Compound  Space group  Case  observed  Theory  Remark  Result
CsRbLiRhBr6  P3m1  -  -  DFT-r2SCAN  doubtful  m_e* 1.24 m0
Na2Ba2BiSb  P-4m2  -  -  DFT-PBEsol  doubtful  harmonic mean of the directional hole effective masses 0.954 m0
MgZrTiO5  Cmc21  -  -  DFT-PBEsol  -  softest optical mode frequency at q = 0 (negative if unstable) 92.89 cm-1; mean high-frequency relative permittivity 4.503; long-wavelength refractive index n_∞ averaged over polarisation directions 2.122
Cu8Ag  I4/mmm  -  -  GFN1-xTB (tight binding)  -  volume 14.5 Å³/atom
Ba2LaRuO6  R-3  uniaxial strain ∥ [11-20]: -1%  unstrained Ba2LaRuO6 (P-1): ordered moment = 1.96 μB (powder, for Ru, neutron diffraction)  optB88-vdW  not the ground state  largest atomic spin magnetic moment 1.960 μB
HfPtZnCu  I-4m2  -  -  DFT-HSE06  -  N(E) within ~0.2 eV of E_F 0.333 states/eV per atom; average electron speed at the Fermi level 5.944 10⁵ m/s
wurtzite GaAs  P63mc  -1.5% biaxial strain in the (11-20) plane  unstrained GaAs (P63mc): a = 3.989, c = 6.564 Å (powder); unstrained GaAs (zincblende, F-43m): density = 5.31 g/cm³ (300 K)  DFT-r2SCAN  -  lattice parameter a 3.957 Å; cell length c 6.490 Å; ρ 5.394 g/cm^3; mean nearest-neighbor separation 2.428 Å; minimum distance from As to its nearest neighbors 2.428 Å; longest As–X distance (X = first-shell neighbor) 2.442 Å
YPdAg4  R3m  -  -  MACE-MPA-0 (machine-learned potential)  -  bulk elastic modulus 91 GPa
ScRuCo2C  P4/mmm  (001) biaxial strain, ε_∥ = +2%, ε_⊥ = 0  -  PET-OMat-S (machine-learned potential)  -  softest optical mode frequency at q = 0 (negative if unstable) 143.6 cm-1
V4AlMo3  Fmmm  -  -  r²SCAN+rVV10  -  N(E) within ~0.2 eV of E_F 0.689 states/eV per atom
Ru2Al3  I4/mmm  -  -  MACE-MPA-0 (machine-learned potential)  -  heat of formation -0.70 eV per atom
IrSiSe  P2_1/c  -  -  DFT-r2SCAN  -  heat of formation -0.64 eV per atom